Simulation summary

At the PBE level, Ge2Sb2Te5 (Cm) shows an average Sb-site bond length (6 nearest neighbors) of 3.096 Å.

At the PBE level, trigonal LaNdO3 (No. 156) (biaxially strained by +0.5% in the (0001) plane) shows a cell volume per atom of 16.1 Å³/atom.

According to PBEsol, hexagonal MnCoGe (No. 194) (biaxially strained by -1% in the (0001) plane) has an electronic DOS in a window of about ±0.2 eV centered on the Fermi energy of 0.810 states/eV per atom, a spin polarization near the Fermi level of -13.03 %, a maximum site-projected spin moment of 2.437 μ_B, a strain energy per atom of 3.814 meV per atom and an avg. in-plane stress (+ = tension) of -4.993 GPa. When MnCoGe (hexagonal Ni2In-type, P63/mmc) is measured, the ordered moment is 2.4 μB (for Mn, NMR).

According to r2SCAN, Ce3HfO8 (P4/mmm) has a cell volume per atom of 12.7 Å³/atom.

According to rSCAN, tetragonal MnFePd6 (No. 123) (biaxially strained by +1.5% in the (001) plane) has an electronic DOS in a window of about ±0.2 eV centered on the Fermi energy of 0.655 states/eV per atom, a spin polarization near the Fermi level of -33.76 % and a maximum site-projected spin moment of 4.072 μ_B.

At the HSE06 level, wurtzite SiGe (+3.6% (0001) biaxial strain, out-of-plane dimension fixed) shows a calculated direct band gap of 0.502 eV.

According to PBE+U, Co4BiB3O10 (Cm) has a lattice parameter a of 8.174 Å, a unit-cell parameter b of 15.66 Å, a unit-cell parameter c of 3.326 Å and a lattice parameter β (conventional cell) of 109.2 deg.

According to MACE-MPA-0 (machine-learned potential), trigonal Cr2HfCN2 (No. 156) has a lowest zone-center optical phonon frequency (negative if imaginary) of 54.71 1/cm.

At the r2SCAN level, monoclinic Mg2GeSiN4 (No. 7) (sheared by +3% between the [100] and [010] axes) shows a harmonic average of the effective mass of holes over crystal directions of 1.683 m_0, a strain energy per atom of 2.688 meV per atom and a σ_shear of 2.560 GPa.

At the PET-OMat-S+D3(BJ) (machine-learned potential) level, rhombohedral GaScCl6 (No. 146) shows a heat of formation of -1.88 eV atom⁻¹.

According to LDA, TaWSe4 (P-3m1) (+0.5% biaxial strain in the (0001) plane) has a calculated bandgap energy of 0.00 eV.

According to PET-OMat-S+D3(BJ) (machine-learned potential), InGaSb2 (P3m1) has a G_Hill of 19.81 GPa, a modulus of elasticity (Hill average) of 51.67 GPa, an elastic constant C11 of 71.21 GPa, an elastic constant C12 of 33.52 GPa, an elastic constant C13 of 24.62 GPa and an elastic constant C33 of 88.31 GPa.

At the PET-OMAD-S+D3(BJ) (machine-learned potential) level, BiSbSe2Te (R3m) shows a cell volume per atom of 27.2 Å³/atom.

At the PBEsol level, Hg2MgTe3 (P3m1) shows a heat of formation of -0.36 eV atom⁻¹.

At the RPBE level, rhombohedral CrMoCN (No. 160) shows an electronic DOS in a window of about ±0.2 eV centered on the Fermi energy of 0.398 states/eV per atom, an average Fermi velocity of 3.401 10⁵ m/s, a spin polarization near the Fermi level of -12.13 % and a maximum site-projected spin moment of 1.563 μ_B.

At the LAK level, rhombohedral perovskite BiAlO3 (at 2.5 gigapascals) shows a calculated bandgap energy of 3.52 eV.